DFT results

Task: estimate the r²SCAN+rVV10 result for zinc chloride (space group Pna2₁) (remark: without LO-TO splitting).
Answer: highest Γ-point phonon frequency 315 cm-1

Q: What does r2SCAN meta-GGA give for KNO (space group P-1) (remark: without LO-TO splitting)?
A: The highest Γ-point phonon frequency is 1367 cm-1.

Task: estimate the r2SCAN meta-GGA result for Na3Sm2(BO3)3 (space group Cm) (remark: without LO-TO splitting).
Answer: highest Γ-point phonon frequency 1359 cm-1

Q: What does r2SCAN meta-GGA give for HfTl₂F₆ (space group P-3m1) (remark: without LO-TO splitting)?
A: The highest Γ-point phonon frequency is 582 cm-1.

Task: estimate the r2SCAN meta-GGA result for NaLaTi2O6 (space group R32) (remark: without LO-TO splitting).
Answer: highest Γ-point phonon frequency 830 cm-1

Q: What does r2SCAN meta-GGA give for Ag₂ThAs₂ (space group P-3m1) (remark: without LO-TO splitting)?
A: The highest Γ-point phonon frequency is 184 cm-1.

Q: What does r2SCAN meta-GGA give for Rb2LiGaF6 (space group Fm-3m) (remark: without LO-TO splitting)?
A: The highest Γ-point phonon frequency is 508 cm-1.

Task: estimate the r²SCAN+D4 result for BiThO2(IO4) (space group Pc) (remark: without LO-TO splitting).
Answer: highest Γ-point phonon frequency 723 cm-1

In the lab, BaTiO3 (R3m) shows a highest zone-centre phonon of 522 cm⁻¹ (single crystal, Raman scattering).
Q: What does GGA-PBEsol give for rhombohedral barium titanate (space group R3m) (remark: without LO-TO splitting)?
A: The highest Γ-point phonon frequency is 517 cm-1.

Q: What does r2SCAN meta-GGA give for NaTlS2 (space group I4/mcm) (remark: without LO-TO splitting)?
A: The highest Γ-point phonon frequency is 316 cm-1.

Task: estimate the r²SCAN+rVV10 result for Ga₂I₃ (space group R-3) (remark: without LO-TO splitting).
Answer: highest Γ-point phonon frequency 287 cm-1

Q: What does HSE06 hybrid DFT give for Li₂MgC₂N₄ (space group P-3m1) (remark: without LO-TO splitting)?
A: The highest Γ-point phonon frequency is 2290 cm-1.

Experimentally, Li2CN2 (I4/mmm) has a highest zone-centre phonon of 2035 cm⁻¹ (powder, diffuse-reflectance FTIR).
Q: What does r²SCAN+D4 give for lithium cyanamide (space group I4/mmm) (remark: without LO-TO splitting)?
A: The highest Γ-point phonon frequency is 2066 cm-1.

Task: estimate the r2SCAN meta-GGA result for Na₅SiP₃O₁₂ (space group R32) (remark: without LO-TO splitting).
Answer: highest Γ-point phonon frequency 1175 cm-1

Q: What does r²SCAN+rVV10 give for Pb₂LiRbTe₃ (space group R3m) (remark: without LO-TO splitting)?
A: The highest Γ-point phonon frequency is 340 cm-1.

Task: estimate the r²SCAN+rVV10 result for Be₂CdBr₆ (space group Pmm2) (remark: without LO-TO splitting).
Answer: highest Γ-point phonon frequency 557 cm-1

Task: estimate the r2SCAN meta-GGA result for LuNbN2 (space group P63/mmc) (remark: without LO-TO splitting).
Answer: highest Γ-point phonon frequency 673 cm-1

Q: What does r2SCAN meta-GGA give for InSbSe₂ (space group R3m) (remark: without LO-TO splitting)?
A: The highest Γ-point phonon frequency is 182 cm-1.

Task: estimate the r²SCAN+D4 result for La₄O₅Cl₂ (space group R-3m) (remark: without LO-TO splitting).
Answer: highest Γ-point phonon frequency 524 cm-1

In the lab, ZnO (P63mc) shows a highest zone-centre phonon of 552 cm⁻¹ (the silent B1 mode, at 10 K, by inelastic neutron scattering, on a single crystal).
Q: What does r²SCAN+rVV10 give for zinc oxide (remark: without LO-TO splitting)?
A: The highest Γ-point phonon frequency is 550 cm-1.

Q: What does r²SCAN+rVV10 give for Sr₃As₂O₂Te₄ (space group C2) (remark: without LO-TO splitting)?
A: The highest Γ-point phonon frequency is 663 cm-1.

Q: What does r2SCAN meta-GGA give for NaNbO3 (space group R3m) (remark: without LO-TO splitting)?
A: The highest Γ-point phonon frequency is 638 cm-1.

Task: estimate the r2SCAN meta-GGA result for Zr₂LiN₃ (space group Immm) (remark: without LO-TO splitting).
Answer: highest Γ-point phonon frequency 634 cm-1

Q: What does r2SCAN meta-GGA give for TaCuCl₆ (space group R-3) (remark: without LO-TO splitting)?
A: The highest Γ-point phonon frequency is 375 cm-1.